Simulation summary

| Formula | Space group | Case | Functional | Remark | Result | observed |
|---|---|---|---|---|---|---|
| (112̄0) ZnBe₃S₂Se₂ surface | No. 160 | 3.6-Å-thick slab | HSE06 | - | CBM depth below vacuum 2.33 eV | - |
| RuMnO4 | Cmmm | (010) surface, 6.4 Å film | optB86b-vdW | doubtful | net spin moment 0.22 μB/atom | - |
| SnGe2Si | Cm | - | SevenNet-l3i5 (machine-learned potential) | - | atomic volume 25.4 A^3/atom | - |
| ZrHfSe₂Te₂ | No. 156 | - | TPSS | - | N(E) within ~0.4 eV of E_F 0.230 states/eV per atom | - |
| AlGaNAs | No. 160 | Si replacing Ga, substituted fraction x = 1/7 | PBE | - | N(E) within ~0.4 eV of E_F 0.137 states/eV per atom | - |
| Ga₂Al₃Sb₅ (gallium aluminum antimonide) | No. 160 | - | PBE | - | atomic volume 30.2 A^3/atom | - |
| SnSiO₄ | No. 5 | - | PBEsol | doubtful | hole effective mass (harmonic mean over directions) 6.590 mₑ | - |
| cubic Ca₃PCl₃ | - | neutral Cl vacancy, 28-atom supercell | PBE | - | maximum local spin moment 0.034 Bohr magnetons | - |
| SnGe | F-43m | (110) surface, 10.8 Å film, hydrogen-capped | PBE+SOC | - | CBM depth below vacuum 3.89 eV | - |
| (001) alpha-zirconium monosilicide surface | - | 7.9-Å-thick slab | PBEsol | - | surface energy 2.52 J/m² | - |
| (001) body-centered tetragonal indium metal surface | - | 13.9-Å-thick slab | PBE | - | N(E) within ~0.2 eV of E_F 0.458 states/eV per atom | - |
| tetragonal tungsten silicide | - | neutral N interstitial, biaxially strained by -1.2% in the (001) plane, supercell of 27 atoms, tungsten-rich | PBEsol | - | defect formation enthalpy ΔH_f 2.86 eV | - |
| MoWS4 | P-6m2 | As substituting for S (next to 3 W), 1 in 16 | PBE+D3(BJ) | - | theoretical widest gap in the density of states around E_F 0.479 eV; theoretical energy separation between the highest filled and lowest empty states 0.000 eV | undoped MoWS4 (alloy, P63/mmc): band gap 1.4 eV (photoluminescence at ambient conditions) |
| Bi2Te3 | R-3m | sheet, 1 layer | PBE+D3(BJ) | - | CBM depth below vacuum 4.31 eV | Bi2Te3 (R-3m): electron affinity 5.2 eV |
| InGa₃C₃ (indium gallium carbide) | No. 187 | - | WC | - | N(E) within ~0.2 eV of E_F 0.267 states/eV per atom | - |
| TaS2 | R-3m | sheet, 2 layers | LDA (VWN) | - | theoretical bandgap energy 0.00 eV | - |